| Formula | Space group | Case | Method | Remark | Result | measured |
|---|---|---|---|---|---|---|
| Fe₂Co₃Ge | No. 164 | - | r2SCAN | - | density 8.61 g/cm³; energy above competing phases 5 meV/atom; cohesive energy 4.77 eV/atom; states at Fermi level 0.17 per eV per atom | - |
| Ta₂O₂N | No. 176 | - | PET-MAD, harmonic, on a structure that the potential relaxed and DFT didn't | - | lowest optical phonon at Γ (negative if imaginary) by a learned potential 24 cm⁻¹; highest phonon at Γ without the LO shift by a learned potential 958 cm⁻¹; lowest phonon among the waves that double the cell (negative if imaginary) by a learned potential 15 cm⁻¹; most imaginary phonon (negative, or 0 if there is none) by a learned potential 0 cm⁻¹; top of the phonon spectrum by a learned potential 958 cm⁻¹; mean phonon frequency by a learned potential 373 cm⁻¹ | - |
| BaCI | No. 164 | - | SCAN | - | volume 37.1 Å³ per atom | - |
| Cr₃Pd | No. 223 | - | r2SCAN | - | calculated band gap 0.00 eV | - |
| Fe₂Ge | No. 57 | - | r2SCAN | - | magnetic moment 1.66 μB per atom | - |
| Ru₃WO₈ | No. 71 | - | r2SCAN | - | volume 10.8 Å³ per atom | - |
| CuFeGaRhO₅ | No. 36 | - | r2SCAN+U+rVV10 | the magnetic order is undecided | largest atomic moment 3.36 μB; magnetisation 0.00 T; lead of parallel spins over the best other order -55 meV per magnetic atom | - |
| Fe₃Sn | No. 59 | - | r2SCAN | - | volume 14.2 Å³ per atom | Fe3Sn (P63/mmc): volume = 13.98 Å³/atom (diffraction) |
| BiCuNi2O6 | Pnma | - | r2SCAN+U+rVV10 | - | density 7.21 g/cm³ | - |
| Mn2Fe5GaN8 | I-4m2 | (112) surface | r2SCAN | - | work function 4.55 eV | - |
| Fe₂IrBe | No. 74 | - | revTPSS | - | magnetic moment 1.22 μB per atom | - |
| InAl₂TiO₆ | No. 148 | - | r2SCAN+U | - | calculated band gap 3.29 eV | - |
| Sr₃Tc₄O₁₂ | No. 229 | (100) surface plane | r2SCAN | - | surface energy 1.16 J/m² | - |
| Pt₂Au₂IrO₅ | No. 12 | - | r2SCAN | - | density 12.89 g/cm³; energy above competing phases 305 meV/atom; cohesive energy 4.23 eV/atom; states at Fermi level 0.18 per eV per atom | - |
| Ga2AlSbSe3 | Cm | - | G0W0 with spin-orbit coupling | - | calculated band gap 0.97 eV | - |
| Mn₃Te₂Cl₄ | No. 58 | - | r2SCAN+rVV10 | - | bulk modulus 44 GPa | - |